* CoAgNi6 (P2/m): hybrid DFT (HSE06) (remark: doubtful: the cell isn't fully relaxed) enthalpy of formation 0.02 eV atom⁻¹
* ZnSiAs₂ (#33): DFT-PBEsol enthalpy of formation -0.16 eV atom⁻¹ [measured: ZnSiAs2 (I-42d): formation enthalpy -92.9 kJ/mol]
* AlB2-type PuB₂, +3% uniaxial strain parallel to [0001]: DFT (r2SCAN) (remark: not the ground state) V/N 12.0 A^3/atom [measured: unstrained PuB2 (P6/mmm): volume 11.38 Å³/atom (diffraction)]
* AuRh₈ (#139), biaxial ε_∥ = -1%, (001) plane: DFT (r2SCAN) strain perpendicular to the (001) plane 0.983 %
* RhV₂ (#139): optB86b-vdW (remark: doubtful: it includes the strain energy of another functional's geometry) enthalpy of formation -0.25 eV atom⁻¹
* MgB2GeO6 (R-3), +3% shear strain between [1-100] and [0001]: TM hole effective mass m_h* harmonically averaged over directions 1.469 m_e, total energy per atom referenced to zero strain 1.862 meV per atom, shear component of the stress tensor 2.390 GPa
* Pu4As3P (Pm-3m), +1% biaxial strain in the (001) plane: optB86b-vdW+SOC average DOS within approximately ±0.2 eV of the Fermi level 3.208 states/eV per atom, highest spin moment of any atom 4.483 Bohr magnetons, largest orbital moment magnitude on any atom 2.937 Bohr magnetons
* IrMoSi (#62), with the lattice vectors of MoCoSi: DFT (r2SCAN) calculated energy band gap 0.00 eV